Calculated properties

| compound | symmetry | case | experiment | functional | remark | result |
|---|---|---|---|---|---|---|
| rhombohedral Sr₂PoO | #166 | - | - | r2SCAN meta-GGA | - | total magnetic moment per atom 0.0 μ_B/atom |
| rhombohedral Pd-Zn compound Pd₄Zn(0001) surface | #166 | - | - | r²SCAN+rVV10 | - | surface formation energy 1.7 J m⁻² |
| CuZn15Hf16O48 | P1 | - | - | r2SCAN meta-GGA | - | volume per atom 12 A^3/atom |
| Rh2SnGe | P21/c | interstitial He | - | r2SCAN meta-GGA | - | interstitial helium binding energy -2.46 eV |
| monoclinic Mo₂TeSe₃ | #11 | - | - | r²SCAN+rVV10 | - | rigidity modulus 32 GPa; E 78 GPa |
| rhombohedral Sr₇CaMnTi₇O₂₄ | #160 | - | - | r²SCAN+U+rVV10 | - | total magnetic moment per atom 0.0 μ_B/atom |
| BaPb(BO3)2 | R-3 | face: (1 0 4), atoms: as cut | - | a search for surface states (r²SCAN) | - | computed energy range of the band gap covered by surface states 1.95 eV; computed band gap narrowing due to occupied surface states 1.09 eV; computed in-gap extent of unoccupied surface states below the bulk CBM 0.86 eV |
| hexagonal LaSiO₃F(11-22) surface | #190 | - | - | r2SCAN meta-GGA | - | surface formation energy 1.0 J m⁻² |
| Ag2InGaTe2Se2 | C2 | (10-1) surface | - | r²SCAN+rVV10 | - | surface formation energy 0.7 J m⁻² |
| monoclinic manganese niobium selenide (MnNbSe₅) | #11 | - | - | r²SCAN+rVV10 | - | energy barrier for interlayer sliding 4.21 meV Å⁻²; sliding barrier ΔE_slide (larger value if there are two inequivalent gaps) 4.21 meV Å⁻² |
| orthorhombic yttrium tantalum carbide (YTa₃C₄) | #65 | (201)-oriented surface | - | r2SCAN meta-GGA | - | work function 3.1 eV |
| orthorhombic gadolinium gallium oxide (Gd₃GaO₆) | #36 | - | Gd0.3Ga0.1O0.6 (alloy): static permittivity 20.8 (film, stack on GaAs including 1 nm Ga2O3 template layer, quasi-static C-V) | r²SCAN, with HSE06's ε∞ | - | static dielectric constant 14 |
| orthorhombic La-Au-In compound LaAu₂In₄ | #62 | - | volume 22.74 Å³/atom (293 K, diffraction) | r2SCAN meta-GGA | - | volume per atom 23 A^3/atom |
| monoclinic CsC₂N₅ | #15 | B interstitial | - | r2SCAN meta-GGA | with the framework broken | interstitial boron binding energy -0.87 eV |
| orthorhombic cobalt manganese oxide (Co₂Mn₃O₈) | #31 | - | volume 10.16 Å³/atom (diffraction) | r2SCAN meta-GGA | - | volume per atom 10 A^3/atom |
| orthorhombic sodium tin fluoride (Na₃SnF₇) | #74 | - | - | r²SCAN+rVV10 | - | rigidity modulus 12 GPa; E 30 GPa |
| monoclinic monocalcium aluminate (CaAl₂O₄) | #11 | - | - | r2SCAN meta-GGA | - | elongation of the Wulff shape 1.23; equilibrium crystal shape (ECS) flatness 1.01; relative area of the most exposed facet family in the Wulff construction 25 %; weighted surface energy of the Wulff shape 1.26 J m⁻²; formation energy of a 5 nm nanoparticle -3.215 eV/atom; sphericity of the Wulff shape 0.874 |
| hexagonal scandium hafnium antimonide (Sc₃Hf₂Sb₃) | #193 | - | - | r²SCAN+rVV10 | - | elongation of the Wulff shape 1.04; equilibrium crystal shape (ECS) flatness 1; relative area of the most exposed facet family in the Wulff construction 45 %; weighted surface energy of the Wulff shape 1.447 J m⁻²; formation energy of a 5 nm nanoparticle -0.589 eV/atom; sphericity of the Wulff shape 0.94 |
| monoclinic magnesium zinc oxide (MgZn₃O₄) | #8 | (010)-oriented surface, sites: 1 | - | the study of adsorption in the RPA (on RPBE's orbitals and r²SCAN's structures) | - | RPA adsorption energy of H 0.86 eV |
| Ca2Pd6Sb | Fm-3m | - | - | r2SCAN meta-GGA | - | computed band gap 0.0 eV |
| monoclinic calcium rhodium iridium oxide (Ca₂RhIrO₆) | #12 | - | - | r2SCAN meta-GGA | - | E_form -1.9 eV/atom |
| Ti4SiN2 | P63/mmc | - | - | r2SCAN meta-GGA | the magnetic order is undecided | maximum on-site magnetic moment 0.23 Bohr magnetons; spontaneous magnetization 0.12 T; absolute DOS spin polarization at EF 16 %; FM stabilisation energy against the most favourable competing order 1 meV per magnetic atom |
| monoclinic hafnium tin oxide (HfSnO₄) | #13 | - | - | r2SCAN meta-GGA | - | E_form -2.8 eV/atom |
| AuSi | Pnma | (100) surface | - | r2SCAN meta-GGA | - | surface formation energy 0.8 J m⁻² |
| triclinic palladium aluminum ruthenium oxide (PdAl₇Ru₈O₃₂) | #2 | - | - | r2SCAN meta-GGA | - | E_form -1.8 eV/atom |
| orthorhombic Ni-Pb-Sn compound Ni₄Pb₃Sn(103) surface | #59 | no spin | - | r2SCAN meta-GGA | - | surface formation energy 1.0 J m⁻² |
| zinc-blende boron arsenide | - | - | volume 13.63 Å³/atom (diffraction) | r²SCAN+rVV10 | - | volume per atom 14 A^3/atom |
| WC-type osmium monoboride | - | - | - | r2SCAN meta-GGA | - | E_form -0.3 eV/atom |
| cubic silver thioarsenate (Ag₃AsS₄) | #215 | (100)-oriented surface, slab: large | - | r2SCAN meta-GGA | - | meta-GGA (r2SCAN) adsorption energy for *Cl 0.45 eV |
| cubic Cu-Au compound Cu₇Au(111) surface | #225 | - | - | r2SCAN meta-GGA | - | meta-GGA (r2SCAN) adsorption energy for *F -0.463 eV |
| monoclinic Cu₅Ge₂Se₇ | #5 | - | - | HSE06+D3 | - | theoretical density 5.87 g cm⁻³ |
| orthorhombic cesium molybdate | - | - | volume 23.15 Å³/atom (diffraction) | r2SCAN meta-GGA | - | volume per atom 23 A^3/atom |